| Formula | Space group | Case | lab value | Theory | Work function [eV] |
|---|---|---|---|---|---|
| PtPdSi2 | Pmc21 | (010) surface, 18.0 Å film | - | GGA-PBEsol | 4.83 |
| Zr2CN | R-3m | (11-20) surface plane, 8.2 Å film | - | optB88-vdW | 3.38 |
| NbMo | Cmmm | (010) surface plane, 13.6 Å film | - | GGA-PBEsol | 4.60 |
| 2H-TaS2 | P63/mmc | sheet, 3 layers | TaS2 (P63/mmc): work function = 5.6 eV | r2SCAN+D3(BJ) | 6.11 |